Stillinger-Weber (force field) predicts that CdTe in P42/mnm has a volume of 36.8 Å^3/atom. Experimentally, CdTe (F-43m) has a volume of 34.01 Å³/atom (diffraction).
PET-MAD-S 1.6 (machine-learned potential) gives the (112̄0) face of Nb₂WCN₂ in P6̄m2, no. 187 (4.4 Å thick layer) a specific surface energy of 2.99 J m-2.
HSE06 gives the (100) surface of Pb3Sn2SSe4 in I4/mmm (6.4 Å film) a theoretical energy gap of 0.00 eV.
WC predicts that a neutral S-site vacancy (VS) (4-fold site) in Fe₂TlS₃ in Cmcm, no. 63 (24-atom supercell, elemental reference states) (remark: doubtful: it includes the strain energy of another functional's geometry) has a defect formation energy of 5.07 eV.